Computed values

Experimentally, CuGaO2 (R-3m) has a volume of 11.32 Å³/atom (diffraction).
Task: estimate the DFT-r2SCAN result for 2H-CuGaO2 (P63/mmc).
Answer: volume per atom 11.1 Å^3/atom

Task: estimate the DFT (LDA) result for a nanosheet of AlCrP<sub>2</sub>S<sub>6</sub>.
Answer: mean density of states in a window of roughly ±0.2 eV centred on E<sub>F</sub> 0.398 states/eV per atom, spin polarisation of the electronic states near the Fermi level -14.14 % and largest local magnetic moment (spin contribution) 2.026 μB

Q: What does DFT-PBE give for Ca2ZnN2 (I4/mmm) (-1.2% uniaxial strain along [110])?
A: The minimum optical phonon frequency ω<sub>min</sub> at the Γ point (imaginary modes negative) is 151.4 1/cm.

Q: What does PW91 give for Ge<sub>5</sub>Si<sub>9</sub> (Cm, No. 8) (+3.6% shear strain between [001] and [010]) (remark: doubtful: the k-points may have missed a band edge, or a crossing of bands)?
A: The m<sub>e</sub>* is 0.33 mₑ.

Task: estimate the DFT (LDA) result for SbNbSe4 (P-6m2).
Answer: volume per atom 23.0 Å^3/atom

Task: estimate the GFN1-xTB (tight binding) result for SiGe (Pmma, No. 51) (+0.5% biaxial strain in the (001) plane).
Answer: elastic strain energy 0.411 meV/atom and average in-plane normal stress (+ tensile, − compressive) 0.574 GPa

Q: What does PBE+rVV10L give for Hf<sub>2</sub>ZrO<sub>6</sub> (P-3m1, No. 164)?
A: The computed E<sub>gap</sub> is 3.59 eV.

Task: estimate the DFT-r2SCAN result for Zn<sub>2</sub>SeTe (Pm, No. 6) (-2.25% biaxial strain in the (001) plane).
Answer: largest Te–ligand distance in the first coordination shell 2.620 Å and strain component in the direction normal to (001) 1.336 %

Measurements on Sb2S3 (Pnma) find a bulk modulus of 26.9 GPa.
Q: What does revPBE+D3 give for Sb2S3 (R-3m)?
A: The bulk modulus B is 36 GPa.

Q: What does SevenNet-0 (machine-learned potential) give for Ti<sub>2</sub>Ta<sub>2</sub>NbNi<sub>5</sub> (P4/mmm, No. 123)?
A: The C11 is 147.7 GPa, the C12 is 198.7 GPa, the C13 is 184.1 GPa, the C33 is 213.4 GPa and the C44 is 52.70 GPa.

Task: estimate the r2SCAN+rVV10 result for GeSiS4 (P-4m2).
Answer: m<sub>e</sub>* 0.43 mₑ

Task: estimate the DFT-PBEsol result for Fe<sub>3</sub>CoNi (Fmm2, No. 42) (-2.4% biaxial strain in the (100) plane) (remark: doubtful).
Answer: mean density of states in a window of roughly ±0.2 eV centred on E<sub>F</sub> 0.939 states/eV per atom

Experimentally, YTaO4 (P2/c) has an optical gap of 5.1 eV (at an unstated temperature, from absorption and luminescence, on a powder).
Q: What does GW (G0W0@PBE) give for YTaO4 (P-4m2)?
A: The computed E<sub>gap</sub> is 3.78 eV.

Q: What does DFT-r2SCAN give for CsSnClIBr (P4/mmm, No. 123) (-2.4% uniaxial strain along [100]) (remark: doubtful: the gap is so narrow that the bands may be inverted)?
A: The hole effective mass (harmonic mean over directions) is 0.038 mₑ.

Q: What does GLLB-SC give for Sn<sub>3</sub>SiGe<sub>5</sub>C<sub>9</sub> (P31m, No. 157) (+1% biaxial strain in the (0001) plane)?
A: The m<sub>e</sub>* is 0.34 mₑ.

Q: What does PW91 give for Cu<sub>2</sub>AlGaO<sub>4</sub> (P-3m1, No. 164) (remark: doubtful)?
A: The hole effective mass (harmonic mean over directions) is 3.776 mₑ.

Task: estimate the DFT-PBE result for Cs<sub>4</sub>ZrSnI<sub>12</sub> (R-3m, No. 166).
Answer: formation enthalpy -1.23 eV per atom

Task: estimate the DFT-PBE result for TiNbAl<sub>6</sub> (Cmmm, No. 65) (-1.5% uniaxial strain along [100]).
Answer: mean density of states in a window of roughly ±0.2 eV centred on E<sub>F</sub> 0.310 states/eV per atom, elastic strain energy 3.220 meV/atom and uniaxial stress (+ tensile, − compressive) -4.488 GPa

Q: What does PET-OMAD-S (machine-learned potential) give for Pd<sub>4</sub>GeSi (P-6, No. 174) (-1.5% biaxial strain in the (0001) plane)?
A: The volume per atom is 14.2 Å^3/atom.

Q: What does DFT-r2SCAN give for pyrite-type osmium diselenide (remark: doubtful)?
A: The mean density of states in a window of roughly ±0.4 eV centred on E<sub>F</sub> is 0.065 states/eV per atom.

Q: What does PBE+D3(BJ) give for Hg<sub>3</sub>Sb (Pmmm, No. 47)?
A: The mean density of states in a window of roughly ±0.2 eV centred on E<sub>F</sub> is 0.426 states/eV per atom and the mean Fermi velocity ⟨v<sub>F</sub>⟩ is 9.110 10⁵ m/s.

Q: What does DFT-PBE give for Sn<sub>2</sub>CSiO<sub>8</sub> (C2, No. 5)?
A: The ρ<sub>calc</sub> is 3.925 g/cm³, the avg. NN distance r<sub>NN</sub> is 1.598 Å, the lattice parameter along the a axis is 6.892 Å, the unit-cell parameter b is 6.801 Å, the lattice constant c is 7.321 Å and the conventional unit cell angle β is 90.95 deg.

Q: What does DFT-PBE give for Co3MnFeSi3 (P-31m)?
A: The volume per atom is 11.8 Å^3/atom.

Task: estimate the GFN1-xTB (tight binding) result for rock-salt indium(III) nitride.
Answer: polycrystalline shear modulus in the Voigt-Reuss-Hill approximation 72.98 GPa, Young's modulus (Voigt–Reuss–Hill average) 183.3 GPa, energy difference ΔE with respect to the wurtzite phase 124.8 meV/atom, Poisson's ratio (Hill) 0.256, polycrystalline P-wave velocity 5.459 km s⁻¹ and transverse elastic wave velocity in the polycrystal 3.127 km s⁻¹

Q: What does DFT-PBE give for ScInAl<sub>4</sub>N<sub>6</sub> (Cm, No. 8) (+1.5% biaxial strain in the (001) plane)?
A: The lattice parameter along the a axis is 5.746 Å, the unit-cell parameter b is 9.994 Å, the lattice constant c is 5.091 Å, the ρ<sub>calc</sub> is 3.995 g/cm³, the avg. NN distance r<sub>NN</sub> is 1.956 Å and the min. N–1NN distance is 1.908 Å.

Q: What does DFT-r2SCAN give for Zn<sub>4</sub>Si<sub>3</sub>GeN<sub>8</sub> (P1, No. 1)?
A: The computed E<sub>gap</sub> is 3.58 eV.

Q: What does revPBE give for RuCoAl2 (P4/mmm)?
A: The elastic-constant Debye temperature T<sub>D</sub> is 555.5 K.

Q: What does DFT-PBE give for Na<sub>2</sub>TaNbO<sub>6</sub> (R3, No. 146) (+2% biaxial strain in the (0001) plane) (remark: doubtful)?
A: The m<sub>e</sub>* is 3.03 mₑ.

Task: estimate the DFT-PBE result for Sc<sub>2</sub>TaBiN<sub>4</sub> (P-6m2, No. 187) (+3% uniaxial strain along [1-100]).
Answer: mean ε<sub>trans</sub> -0.705 %

Q: What does PBE+D3(BJ) give for InGaPSb (R3m, No. 160) (-0.8% uniaxial strain along [0001])?
A: The mean density of states in a window of roughly ±0.2 eV centred on E<sub>F</sub> is 0.149 states/eV per atom, the elastic strain energy is 0.418 meV/atom and the uniaxial stress (+ tensile, − compressive) is -0.693 GPa.

Q: What does rev-vdW-DF2 give for MoReS4 (P-6m2) (at 6 GPa)?
A: The volume per atom is 16.1 Å^3/atom.

Task: estimate the DFT (LDA) result for CoPdGe<sub>2</sub> (Pmn2<sub>1</sub>, No. 31).
Answer: volume per atom 14.0 Å^3/atom